Compound  Space group  Case  expt.  Theory  Remark  Result
Ba$_2$YNbO$_6$  Fm$\bar{3}$m, no. 225  -  Young's modulus = 217 GPa (nanoindentation)  PET-OMat-S (machine-learned potential)  -  shear modulus (VRH average) 76.68 GPa; E$_{Hill}$ 192.9 GPa; C11 260.4 GPa; C12 69.07 GPa; C44 66.10 GPa; isotropic Poisson ratio (VRH) 0.258
Ag$_3$NaCl$_2$Br$_2$  R$\bar{3}$m, no. 166  at 1 GPa  -  GFN1-xTB (tight binding)  -  V/N 22.1 Å^3/atom
AsFeNi$_2$O$_6$  R3, no. 146  -  -  PBE  doubtful  average nearest-neighbor distance at the 6-coordinate As site 1.920 Å
NaLiMn$_2$O$_4$  P2, no. 3  -2% uniaxial strain parallel to [001]  -  PBEsol  -  a-axis length 2.822 Å; unit-cell parameter b 5.933 Å; lattice constant c 4.701 Å; density ρ 4.301 g/cm3; average nearest-neighbor distance 1.970 Å; shortest center-to-vertex distance in the O coordination polyhedron 1.873 Å
In2GaAlAs4  Pmm2  -2.4% biaxial strain in the (100) plane, other dimensions held  -  HSE06  -  calculated min. direct gap 1.358 eV
ZrNbC$_2$  R$\bar{3}$m, no. 166  +1.5% uniaxial strain parallel to [0001]  -  optB88-vdW  doubtful: it includes the strain energy of another functional's geometry  strain energy 2.145 meV/atom
YInN2  P4/mmm  -  -  PBEsol  -  compression modulus 166 GPa
LaYOsMg  F$\bar{4}$3m, no. 216  -  -  PBEsol  without LO-TO splitting  highest Γ-point phonon frequency 249 1/cm
ZrTiSi2  Pmc21  +1% uniaxial strain along [001]  -  PBEsol  -  longest center-to-vertex distance in the Si coordination polyhedron 2.868 Å; average lateral strain -0.274 %
sinoite (Si$_2$N$_2$O)  -  (010) biaxial strain, ε = +2.4%  -  PBEsol  -  longest center-to-vertex distance in the Si coordination polyhedron 1.748 Å; lattice strain Δd/d$_0$ of the (010) planes -1.203 %
Pb2HgS3  P-3m1  -  -  LDA  -  formation energy -0.55 eV/atom
FeI2  -  sheet, -2.4% biaxial strain in its plane  -  HSE03  doubtful: this k-mesh is coarse for a metal  work function 5.07 eV
NbMoSSe$_3$  P3m1, no. 156  -  -  rev-vdW-DF2  doubtful: it includes the strain energy of another functional's geometry  formation energy -0.83 eV/atom
Sc$_4$COCl$_4$  -  sheet, +3% in-plane biaxial strain  -  PBE  -  work function 4.30 eV
ZnS  F$\bar{4}$3m, no. 216  in the ZnSe lattice  unstrained ZnS (β, F-43m): band gap = 3.6 eV (0 K)  PBEsol  -  calculated energy band gap 1.45 eV
Tl$_2$S  -  sheet  -  LDA  -  calculated min. direct gap 1.383 eV
ordered AlTe$_{0.25}$Se$_{0.25}$S$_{0.5}$  -  freestanding sheet  -  PBE  doubtful  ionization potential 5.40 eV
WP  P6$_3$mc, no. 186  -  WP (MnP type, Pnma): density = 12.06 g/cm³ (direct density measurement)  PBEsol  -  density ρ 11.27 g/cm3; average nearest-neighbor distance 2.389 Å; a-axis length 2.995 Å; lattice constant c 8.146 Å; average nearest-neighbor distance at the 4-coordinate P site 2.398 Å
GaBNSb  Pmm2, no. 25  -  -  PET-MAD-S 1.6 (machine-learned potential)  -  formation energy -0.04 eV/atom
antifluorite potassium chloroplatinate  Fm$\bar{3}$m  -  volume = 25.77 Å³/atom (295 K, diffraction)  PBE  -  V/N 27.8 Å^3/atom
In2SbCl  R-3m  -  -  PBEsol  -  a-axis length 4.420 Å; lattice constant c 20.18 Å; density ρ 5.643 g/cm3; average nearest-neighbor distance 3.015 Å
Au4PbBi  F-43m  -  -  MACE-MPA-0 (machine-learned potential)  -  formation energy -0.07 eV/atom
VSn2Se6  P-3m1  -  -  LDA  -  V/N 22.7 Å^3/atom
KCaSnNbO6  F-43m  -  -  MACE-MPA-0 (machine-learned potential)  -  lowest zone-center optical phonon frequency (negative if imaginary) -182.2 1/cm